| compound | space group | case | theory | remark | result | experimental value |
|---|---|---|---|---|---|---|
| Ca3P2 | Pnma | start: r²SCAN | G0W0@r2SCAN | - | least direct gap by G0W0 from r2SCAN 1.88 eV; excess of the least direct gap over the band gap by G0W0 from r2SCAN 0.00 eV | - |
| Na2CuAlAs2 | Pmc21 | - | DFT-HSE06 | - | calculated least direct gap 0.93 eV; density 3.62 g/cm³ | - |
| AgPb3BiTe5 | R3m | - | r2SCAN+rVV10 | - | net moment 0.00 μB per atom | - |
| MgTiO5PF | P212121 | - | DFT-PBEsol | - | density 3.48 g/cm³ | - |
| K2PtS2 | Immm | - | r2SCAN, of the electrons alone, at long wavelengths | - | refractive index 2.229; birefringence 0.845 | - |
| Rh3H5 | I-4m2 | - | DFT-r2SCAN | - | volume 7.3 Å³ per atom | - |
| BAsF6 | R-3 | - | DFT-HSE06 | - | calculated band gap 6.10 eV | - |
| potassium titanium tungsten nitride K2TiWN4 | I-4 | temperature: 300, bands: hse06, carriers: holes, doping: 19 | r2SCAN's bands fitted to HSE06's (with spin-orbit coupling) | - | band gap of the bands used, in HSE06 with spin-orbit coupling 2.95 eV | - |
| LiPaN2 | R-3m | - | DFT-r2SCAN | without LO-TO splitting | top optical phonon 638 cm⁻¹ | - |
| W-Re-Al compound WRe2Al | P63/mmc | - | DFT-r2SCAN | - | volume 15.0 Å³ per atom | - |
| thorutite (thorium titanate) | - | - | r2SCAN+rVV10 | without LO-TO splitting | top optical phonon 769 cm⁻¹ | highest zone-centre phonon 765 cm⁻¹ (brannerite (monoclinic), ceramic, Raman spectroscopy) |
| Ca4P2O | I4/mmm | - | r2SCAN, of the electrons alone, at long wavelengths | - | birefringence 0.087; refractive index 2.550 | - |
| NaSbO2 (sodium metaantimonite) | C2/c | - | DFT-r2SCAN | - | hole mass in the heaviest direction 3.13 mₑ; holes' distance to the next band at their edge 1.05 eV; electrons' least distance to the next band, among the states near their edge 1.59 eV; holes' least distance to the next band, among the states near their edge 0.71 eV; mean mass of the heavier carrier 1.30 mₑ | - |
| OsPS | P21/c | - | DFT-r2SCAN | - | energy of formation -0.57 eV per atom | - |
| Y-Mg-Hg-Cd compound YMgHgCd | F-43m | - | DFT-r2SCAN | - | net moment 0.00 μB per atom | - |
| τ-MnAl | P4/mmm | - | DFT-r2SCAN | - | bulk modulus 97 GPa | - |